DFT results

| crystal | space group | system | observed | theory | remark | result |
|---|---|---|---|---|---|---|
| B2 MgSc | #221 | Li<sub>Mg</sub>, 1/16 substitution | - | r2SCAN+SOC | doubtful: it includes the strain energy of another functional's geometry | substitution energy 0.61 eV |
| MgZnSi<sub>2</sub>O<sub>6</sub> | #23 | - | - | r2SCAN+D3(BJ)-ATM | - | volume 13.9 Å³/atom |
| B2 AlNi | #221 | Ga<sub>Al</sub>, 1/16 substitution | - | AM05 | - | density of states within about 0.4 eV of the Fermi level 0.446 states/eV per atom |
| (11-20)-oriented CdZnTe<sub>2</sub> surface | #160 | slab thickness = 4.5 Å | - | DFT-PBE | - | electron affinity 3.34 eV |
| MnFeTe2 | P-3m1 | (10-10) surface, 7.0 Å film | - | DFT-PBEsol | - | work function 4.51 eV |
| (110)-oriented LaPtGe surface | #109 | slab thickness = 4.6 Å | - | DFT-PBE | - | surface energy 0.94 J/m2 |
| (110)-oriented MoGeSi surface | #107 | slab thickness = 11.5 Å | - | DFT-PBEsol | - | density of states within about 0.2 eV of the Fermi level 0.538 states/eV per atom |
| Sc<sub>3</sub>In<sub>2</sub>GaN<sub>6</sub> | #12 | - | - | DFT-PBE | doubtful | electron effective mass 0.65 m_e |
| Mg<sub>3</sub>S<sub>2</sub>Se | #156 | Bi<sub>S</sub> (site 2 of 2), 1/8 substitution | - | DFT-PBEsol | doubtful: the moment doesn't fit the electron count, so bands are partly filled on this k-mesh | net spin moment of the cell 0.776 μB; largest spin moment on one atom 0.267 μB |
| (11-20)-oriented TiNbAlC surface | #187 | slab thickness = 4.6 Å | - | DFT-PBE | - | work function 3.73 eV |
| (001)-oriented fcc Pd surface | - | slab thickness = 17.7 Å | - | DFT-PBEsol | - | density of states within about 0.2 eV of the Fermi level 2.276 states/eV per atom |
| Fe<sub>2</sub>SSe | #99 | - | - | PBE+D3(BJ) | doubtful | elastic constant C13 23.23 GPa; elastic constant C33 42.19 GPa; elastic constant C44 14.86 GPa; Poisson's ratio (Hill average) 0.254 |
| MgZn<sub>3</sub>O<sub>4</sub> | #121 | with +2.4% equibiaxial strain applied parallel to (001) | MgZn3O4 (alloy, P63mc): band gap 3.83 eV (film, optical absorption) | HSE06@PBE | - | theoretical widest gap near the Fermi level 2.998 eV; theoretical gap between filled and empty levels 2.998 eV |
| (010)-oriented W<sub>2</sub>Mo<sub>3</sub> surface | #69 | slab thickness = 8.9 Å | - | DFT-PBEsol | - | work function 4.83 eV |
| MgInAlO<sub>4</sub> | #160 | Ge<sub>Al</sub>, 1/4 substitution | - | DFT-r2SCAN | - | substitution energy 5.72 eV |
| HfSTe | #156 | two-dimensional crystal, 1L nanosheet | - | DFT-PBE | - | density of states within about 0.2 eV of the Fermi level 0.212 states/eV per atom |
| FePdSnPb<sub>3</sub> | #5 | - | - | DFT-PBEsol | - | theoretical band gap 0.00 eV |
| (010)-oriented TiCoSi surface | #62 | slab thickness = 5.5 Å | - | MACE-MPA-0 (machine-learned potential) | - | surface energy 2.65 J/m2 |
| Rb2ScTlCl6 | Fm-3m | - | - | rSCAN | doubtful: it includes the strain energy of another functional's geometry | formation energy -2.11 eV/atom |
| CrSiTe<sub>3</sub> | - | Cr<sub>Si</sub><sup>0</sup> in a sheet, 30 atoms/cell | - | DFT-PBE | - | height between the outermost atoms 3.496 Å; mean outward shift of the defect site's first shell of neighbours -0.071 Å; largest shift of a host atom 0.494 Å |
| SnZnSe<sub>2</sub> | #160 | two-dimensional crystal, layer count 2 | - | PBE0@PBE | - | theoretical smallest direct gap 2.029 eV |
| MgZnSiGeO6 | R3 | - | - | DFT-PBE | - | hole mass (harmonic mean over directions) 2.663 m_e; shear modulus (Hill average) 78.69 GPa; Young's modulus (Hill average) 203.8 GPa; elastic constant C11 359.3 GPa; elastic constant C12 135.5 GPa; elastic constant C13 66.83 GPa |
| zinc-blende InSb | - | Sb<sub>In</sub><sup>0</sup>, 32 atoms/cell | - | DFT-PBE | doubtful: the moment doesn't fit the electron count, so bands are partly filled on this k-mesh | net spin moment of the cell 0.749 μB; largest spin moment on one atom 0.057 μB |
| FeCo2NiB2 | Fmm2 | (110) surface, 7.2 Å film | - | PET-OMat-S (machine-learned potential) | - | surface energy 2.43 J/m2 |